When A15 AuTi<sub>3</sub> is calculated with PET-MAD-S 1.6 (machine-learned potential), the average volume per atom is 16.6 Å³ per atom. Measurements on AuTi3 (Pm-3n) find a volume of 16.54 Å³/atom (diffraction). We ran r2SCAN+rVV10 on niobium pentoxide [P2/m, monoclinic] and found that its average volume per atom is 13.7 Å³ per atom. When Nb2O5 (C2/c) is measured, the volume is 11.91 Å³/atom (diffraction). We ran DFT (LDA) on MnAgCs<sub>2</sub>F<sub>6</sub> [Fm-3m, cubic] and found that its near-Fermi-level density of states (DOS, window half-width ≈ 0.2 eV) is 0.228 states/eV per atom, its degree of spin polarisation around E<sub>F</sub> is 100 % and its largest atomic spin magnetic moment is 3.916 μB. We ran DFT (LDA) on Ta<sub>2</sub>HfC<sub>3</sub> [P-3m1, trigonal] (remark: doubtful: it includes the strain energy of another functional's geometry) and found that its formation energy per atom is -0.83 eV/atom. We ran DFT (PBEsol) on Ga<sub>6</sub>N<sub>5</sub>P [Cm, monoclinic] (+4.5% biaxial strain in the (001) plane, other dimensions held) and found that its elastic strain energy is 53.12 meV per atom and its average in-plane stress (tensile positive) is 13.67 GPa. When MgCdS2 [R-3m] (-1.5% biaxial strain in the (0001) plane) is calculated with DFT (LDA), the hole effective mass (harmonic mean over directions) is 0.674 m₀, the elastic strain energy is 4.124 meV per atom and the average in-plane stress (tensile positive) is -2.451 GPa. We ran MACE-MPA-0 (machine-learned potential) on WMo [Cmme] (+2% biaxial strain in the (010) plane) and found that its average volume per atom is 16.2 Å³ per atom. We ran PET-OMAD-S (machine-learned potential) on Ge3STe2 [P-3m1] and found that its lowest zone-center optical phonon frequency (negative if imaginary) is -91.74 cm⁻¹. When ZrReS2Te2 [P-6m2] is calculated with PBE+D3(BJ), the near-Fermi-level density of states (DOS, window half-width ≈ 0.2 eV) is 0.913 states/eV per atom, the degree of spin polarisation around E<sub>F</sub> is 3.16 % and the largest atomic spin magnetic moment is 0.039 μB. We ran DFT (r2SCAN) on Sn<sub>2</sub>AuLi [P-3m1, trigonal] (-1.5% uniaxial strain along [0001]) and found that its average volume per atom is 22.4 Å³ per atom. We ran DFT (LDA) on Si<sub>7</sub>C<sub>9</sub> [Pmm2, orthorhombic] (at 1.5 GPa) and found that its computed bandgap is 0.00 eV. We ran DFT (PBEsol) on Lu2CaS4 [Fd-3m] and found that its computed E<sub>g</sub>^dir is 2.405 eV. We ran DFT (PBE) on Al<sub>4</sub>FeHgSe<sub>8</sub> [F-43m, cubic] (+2.25% biaxial strain in the (001) plane) and found that its largest atomic spin magnetic moment is 3.357 μB. We ran r2SCAN+D3(BJ) on In2Ga2SSe3 [P3m1] and found that its cell parameter a is 3.839 Å, its unit-cell parameter c is 16.39 Å, its density is 5.063 g/cm^3, its average nearest-neighbor distance is 2.519 Å, its minimum first-shell distance around Se is 2.481 Å and its longest center-to-vertex distance in the Se coordination polyhedron is 2.605 Å. When In<sub>4</sub>As<sub>3</sub>N [P-43m, cubic] is calculated with SevenNet-l3i5 (machine-learned potential), the formation energy per atom is -0.04 eV/atom. When BaSrTi2O6 [Fm-3m] is calculated with HSE03, the computed bandgap is 2.96 eV. In experiments on Ba0.5Sr0.5TiO3 (alloy, Pm-3m), the optical gap is 3.05 eV (film, spin-coated at 5500 rpm on Si, annealed at 850 C, Tauc plot from reflectance).